## Cd2MoWO8 [I-4]
TPSS results
electron effective mass: 0.83 m_e

## BaTiSe$_3$ [P3m1]
GW (G0W0 from PBE) results
calculated band gap: 1.18 eV
experiment: BaTiSe3 (P31c): band gap 0.2 eV (lowest absorption edge in polarised infrared transmission)

## BaPd$_2$Ga [R$\bar{3}$m], -1.5% (0001) biaxial strain, out-of-plane dimension fixed
DFT-PBEsol results
density of states within about 0.2 eV of the Fermi level: 0.457 states/eV per atom
mean Fermi velocity: 5.053 10⁵ m/s
energy relative to the unstrained cell: 5.877 meV/atom
mean in-plane stress, positive in tension: -2.611 GPa

## Zr$_2$Pd$_2$InP [I$\bar{4}$2d], ε$_{biax}$ = +0.75% in the (100) plane
DFT-r2SCAN results
volume: 20.0 Å³/atom

## BaAlSiF [P4/nmm]
PET-MAD-S 1.6 (machine-learned potential) results
lowest optical phonon at the zone centre (negative if imaginary): 87.08 cm⁻¹

## ordered Hf$_{0.5}$Ti$_{0.5}$O$_2$ [P4/nmm], at the lattice parameters of HfZrO$_4$
DFT-r2SCAN results
calculated band gap: 1.56 eV
experiment: Hf0.5Ti0.5O2 (orthorhombic, Pbcn): optical gap 3.42 eV (film, as deposited, indirect allowed transition, XPS Hf:Ti 0.48:0.52, optical absorption)

## Hf$_4$AuC$_2$As [P$\bar{6}$m2]
DFT-r2SCAN results
volume: 16.0 Å³/atom

## ordered PbGe$_{0.25}$Si$_{1.75}$ [P3m1]
DFT-r2SCAN results
remark: doubtful: the cell's symmetry or starting geometry may have kept it from a lower structure
lattice constant a: 3.800 Å
lattice constant c: 25.23 Å
density: 5.779 g/cm³
mean distance to the nearest neighbour: 2.519 Å
shortest distance from Pb to its first shell of neighbours: 2.702 Å
longest distance from Pb to its first shell of neighbours: 3.456 Å